First-principles data

Calculations on ordered Si₀.₅Sn₀.₅ (P6₃mc) with GFN1-xTB (tight binding) yield a V/N of 27 A^3/atom.
With DFT-PBEsol, we obtain for InWO₃ (Pm3̄m) (initial space group R3c) a V/N of 12 A^3/atom.
With DFT (LDA), we obtain for GaVGe₂ (R3m) (P = 2 GPa) a V/N of 16 A^3/atom.
With DFT-PBE, we obtain for CaIn2SbP (P63mc) a V/N of 29 A^3/atom.
With DFT-PBEsol, we obtain for SiO₂ (I4₁/amd) a V/N of 9 A^3/atom. Experiment gives SiO2 (P3121) a volume of 12.58 Å³/atom (diffraction).
With SevenNet-0 (machine-learned potential), we obtain for Na₂AgI₃ (P3̄m1) (biaxial ε_∥ = +0.8%, (0001) plane) a V/N of 33 A^3/atom.
Calculations on SnMoS₄ (P2/m) with rev-vdW-DF2 yield a V/N of 21 A^3/atom.
With DFT-PBE, we obtain for GaAlO₃ (R3c) a V/N of 9 A^3/atom.